First-principles data

Formula	Space group	Functional	Average volume per atom [Å³/atom]	lab value
AlIn₂Ga₉N₁₂	Cm	GFN1-xTB (tight binding)	14	-
nickel(II) chromate (NiCrO₄)	Cmcm	PBEsol	11	volume 11.51 Å³/atom (diffraction)
Au4CoCuSn2	I4mm	MS2	17	-
lanthanum monoselenide (LaSe)	Immm	PET-OMAD-S (machine-learned potential)	27	LaSe (Fm-3m): volume 27.82 Å³/atom (diffraction)
PdSeS	Pca2₁	PBE	23	-
PdFe3	Fm-3m	PBEsol	12	PdFe3 (Pm-3m): volume 13.91 Å³/atom (diffraction)
Pb2ZrHfO6	Pmm2	MACE-MPA-0 (machine-learned potential)	15	-
Ga2AlP2Sb	P3m1	PET-OMat-S (machine-learned potential)	24	-
zinc blende boron monophosphide	F-43m	PBE	12	volume 11.68 Å³/atom (diffraction)
W5Au3	Im-3m	PBE	17	-
In₄CN₃	Pm-3m	PBEsol	13	-
MgZn₂O₃	Cm	SevenNet-0 (machine-learned potential)	12	-
boron nitride (BN)	P-6m2	rev-vdW-DF2	9	BN (F-43m): volume 5.91 Å³/atom (diffraction)
TiVSi₄	F222	PET-OMat-S (machine-learned potential)	13	-
γ-MoC	P-6m2	PBEsol	10	-
stannic sulfide (SnS₂)	I-42d	PBE	31	-
ordered Ba₀.₅Sr₀.₅ZrO₃	Cmcm	MACE-MPA-0+D3(BJ) (machine-learned potential)	15	-
Tl₂GeCl₃I₃	R3m	PBE	37	-
GeSi2N4	P21/m	PBEsol	11	-
SrAg₂Si₂	I4/mmm	SevenNet-0 (machine-learned potential)	21	volume 20.11 Å³/atom (diffraction)
tantalum(IV) selenide (TaSe₂)	P6₃/mmc	LDA	21	volume 21.58 Å³/atom (diffraction)
cadmium dichloride (CdCl₂)	P-4m2	PET-OMAD-S+D3(BJ) (machine-learned potential)	27	CdCl2 (R-3m): volume 24.94 Å³/atom (diffraction)
PbBrI	R3m	vdW-DF-cx	38	-
GaAlO₃	R3c	SevenNet-l3i5+D3(BJ) (machine-learned potential)	9	-
YSc₂AlN₄	Cm	PET-OMAD-S (machine-learned potential)	11	-
La3YO6	P3m1	SevenNet-0+D3(BJ) (machine-learned potential)	16	-
Ti2SiGe	C2/m	PBEsol	15	-
tungsten(IV) sulfide (WS₂)	P6₃/mmc	LDA	17	volume 17.68 Å³/atom (diffraction)
Ga₂AlAsSb₂	F222	PBEsol	21	-
In2GaAlAsP3	Pmm2	PET-OMat-S (machine-learned potential)	24	-
ordered Sc₀.₅In₀.₅N	C2/m	PET-OMat-S (machine-learned potential)	12	-
NbSnS2Se2	Cm	PBE+D3(BJ)	22	-